Computed values

We ran PET-MAD-S 1.6+D3(BJ) (machine-learned potential) on ordered Cs₀.₅Rb₀.₅ICl₆ (R3̄m, no. 166) and found that its volume is 30.7 Å³/atom.

We ran HSE on PbZnSe₂ (P4/mmm, no. 123) and found that its volume is 24.6 Å³/atom.

When anti-CdI2-type Ti₂O (P3̄m1, no. 164) is calculated with GGA-PBEsol, the volume is 11.9 Å³/atom.

We ran GGA-PBEsol on MoV₂Si (Ama2, no. 40) and found that its volume is 13.1 Å³/atom.

We ran r²SCAN on SnCuRhMg (F4̄3m, no. 216) and found that its volume is 15.7 Å³/atom.

When Cu₂Pd₆Ge (C2/m, no. 12) is calculated with r2SCAN+SOC, the volume is 14.2 Å³/atom.

When PdPt₃ (P6₃/mmc, no. 194) is calculated with MACE-MPA-0 (machine-learned potential), the volume is 15.7 Å³/atom.

We ran SevenNet-0 (machine-learned potential) on Cu₃MgS₂Te₂ (C2, no. 5) and found that its volume is 22.2 Å³/atom.

We ran HSE on Ti₃YO₆ (R3, no. 146) and found that its volume is 11.2 Å³/atom.

When Al₂Tl₄Mg₃ (C2/m, no. 12) is calculated with WC, the volume is 23.2 Å³/atom.

We ran r2SCAN+D3(BJ) on AuF₂ (Cmce, no. 64) and found that its volume is 15.2 Å³/atom.

When HoVO4 (I41/amd) is measured, the volume is 13.30 Å³/atom (diffraction). When HoVO4 (I41/amd) is calculated with GGA-PBEsol, the volume is 13.1 Å³/atom.

We ran PET-OMat-S (machine-learned potential) on V₂OF₄ (C2/c, no. 15) and found that its volume is 12.5 Å³/atom.

We ran r²SCAN on K₂CsBr₃ (P3̄m1, no. 164) and found that its volume is 40.0 Å³/atom.

We ran MACE-MPA-0 (machine-learned potential) on Ni₂V₃ (I4/mmm, no. 139) and found that its volume is 12.2 Å³/atom.

When SnWV (I4/mmm, no. 139) is calculated with r²SCAN, the volume is 17.9 Å³/atom.

We ran GGA-PBEsol on AlIrTiMg (F4̄3m, no. 216) and found that its volume is 14.8 Å³/atom.

When Sc3Ru2NiSn3 (P-62m) is calculated with GGA-PBEsol, the volume is 17.7 Å³/atom.

We ran HSE on Nb₂Al₂C₃ (C2/m, no. 12) and found that its volume is 11.6 Å³/atom.

When Co₂RhNiMg₄Sb₄ (I222, no. 23) is calculated with MACE-MPA-0 (machine-learned potential), the volume is 18.8 Å³/atom.

We ran PET-OMat-S (machine-learned potential) on A15 RhCr₃ and found that its volume is 12.4 Å³/atom.

We ran r2SCAN+rVV10 on MnTiS₄ (P2/m, no. 10) and found that its volume is 19.2 Å³/atom.

When ScIr2Co (C2/m) is calculated with r²SCAN, the volume is 14.6 Å³/atom.

When ordered CaSe₀.₈Te₀.₂ (I4/m, no. 87) is calculated with r²SCAN, the volume is 27.4 Å³/atom.